Computed values

With r²SCAN, we obtain for TlAlAs2 (space group P4/mmm) a DOS near E_F (about ±0.2 eV) of 0.384 states/eV per atom.
With GGA-PBEsol, we obtain for WGeSi (space group I4mm) ((001)-plane biaxial strain: -2%) an out-of-plane strain ε_⊥ for the (001) orientation of 0.964 %.
Experimentally, Fe0.5Ni0.5 (alloy, Fm-3m) has a saturation moment per atom of 1.69 μB (experimental value quoted from Swartzendruber et al.). Calculations on the Ni-Fe compound NiFe (space group R-3m) with MS2 yield a magnetic moment per atom of 1.7 μB/atom.
In the lab, AuCd (Pm-3m) shows a formation enthalpy of -37.8 kJ/mol, or -0.196 eV/atom. With GGA-PBEsol, we obtain for B2 AuCd (space group Pm-3m) a formation enthalpy of -0.2 eV atom⁻¹.
Calculations on cadmium cobalt vanadium oxide (CdCoV2O7) (space group Ima2) with r²SCAN yield a magnetic moment per atom of 0.0 μB/atom.
With GGA-PBE, we obtain for CoAuGeSi (space group Pmn21) (-1.2% biaxial strain in the (010) plane) a DOS near E_F (about ±0.2 eV) of 0.374 states/eV per atom.
With r2SCAN+D3(BJ), we obtain for zinc tin oxide (ZnSn5O6) (space group P4mm) a m_e* of 0.38 m0.
With DFT-LDA, we obtain for Ni2PAs (space group Amm2) a DOS near E_F (about ±0.4 eV) of 0.540 states/eV per atom.